When Sr4CoAu in P4/mmm is calculated with DFT-LDA, the average DOS within approximately ±0.4 eV of the Fermi level is 1.182 states/eV per atom and the maximum atom-resolved spin moment is 0.000 Bohr magnetons.

When Ca2AgIn in P4/mmm is calculated with DFT (PBEsol), the average volume per atom is 25.8 Å^3/atom.

When Rb2PbF2Cl2 in I4/mmm is calculated with DFT (PBEsol), the electron band mass is 0.56 m₀.

When Sn3Ge3S2Se2Te2 in Cm is calculated with DFT (PBEsol) (remark: doubtful: differences from other cells or methods may come from unequal k-meshes, smearings or other settings; without LO-TO splitting), the ω_max(Γ) is 214 cm-1.

We ran mTASK on Mg2ZnAs2 in P3m1 (biaxially strained by -1.5% in the (0001) plane) and found that its computed direct band gap is 2.152 eV.

When CrRu2In in R-3m is calculated with SevenNet-l3i5 (machine-learned potential) (remark: not the ground state), the average volume per atom is 15.1 Å^3/atom.

We ran PET-MAD-S 1.6 (machine-learned potential) on Ga3AlAs4 in Pmm2 and found that its κl,avg (300 K) is 31.84 W m⁻¹ K⁻¹ and its direction-averaged lattice contribution to the thermal conductivity at 300 K with every element isotopically pure is 32.38 W m⁻¹ K⁻¹.

We ran DFT (r2SCAN) on A15 Mo3Al in Pm-3n and found that its average volume per atom is 15.2 Å^3/atom.

When MoZn3 in P4/mmm is calculated with vdW-DF3-opt2, the average volume per atom is 14.2 Å^3/atom.

When Rb3ScCl6 in R-3 is calculated with DFT (PBEsol), the Debye temperature from elastic wave velocities is 141.4 K.

When GaAs ([110]–[001] shear strain: +1.5%) is calculated with Tersoff (force field) (remark: without LO-TO splitting), the ω_max(Γ) is 350 cm-1. Measurements on unstrained GaAs (F-43m) find a highest zone-centre phonon of 267.5 cm⁻¹ (zone-centre TO phonon).

When CdSnTeO6 in P312 is calculated with AM05 (remark: doubtful: it includes the strain energy of another functional's geometry), the formation energy per atom is -1.16 eV atom⁻¹.

When LiSePS in Pm is calculated with DFT (PBEsol), the bulk modulus K is 36 GPa.

When L10 CoPt in P4/mmm (+2% uniaxial strain along [001]) is calculated with SevenNet-l3i5 (machine-learned potential), the strain energy Es is 2.901 meV per atom and the uniaxial stress (tension positive) is 3.512 GPa.

When isoferroplatinum (FePt3) (biaxially strained by +0.8% in the (001) plane) is calculated with MEAM (force field) (remark: not the ground state), the average volume per atom is 14.3 Å^3/atom. As measured, unstrained FePt3 (Pm-3m) has a volume of 14.42 Å³/atom (diffraction).

We ran DFT (PBEsol) on ZnPb5Se6 in C2/m (with the lattice vectors of CdPb5Se6) and found that its computed direct band gap is 0.737 eV.

We ran DFT (r2SCAN) on Ta2NbAu6 in R-3m and found that its ρ_calc is 17.61 g/cm³, its average nearest-neighbor distance is 2.702 Å, its a-axis length is 8.056 Å, its unit-cell parameter c is 8.239 Å, its Nb–neighbour distance averaged over the 14 closest atoms is 2.976 Å and its Ta–neighbour distance averaged over the 14 closest atoms is 2.978 Å.

When ZrTaFe2 in P4/mmm is calculated with DFT (PBEsol), the softest optical mode frequency at q = 0 (negative if unstable) is 97.47 cm-1.

We ran HSE06+BSE on SrB2SiO6 in R-3 (with the lattice vectors of CaB2SiO6) and found that its binding energy of the lowest Q = 0 exciton is 1.419 eV, its lowest optically allowed excitonic transition energy is 6.953 eV and its refractive index at 589 nm including excitonic effects is 1.789.

We ran DFT (PBEsol) on Cu2Al2S2TeSe in P1 and found that its formation energy per atom is -0.62 eV atom⁻¹.

We ran MEAM (force field) on MnFe in Cmmm and found that its average volume per atom is 12.1 Å^3/atom.

We ran hybrid DFT (HSE06) on In2Al2N3As in Pmm2 (remark: without LO-TO splitting) and found that its ω_max(Γ) is 619 cm-1.

When GaTaO4 in Cmmm is calculated with DFT (PBEsol), the static dielectric constant κ is 39.6.

We ran DFT (r2SCAN) on ScZr3 in P-6m2 (with the lattice vectors of YZr3) and found that its bulk resistivity at room temperature is 94.6 μΩ-cm.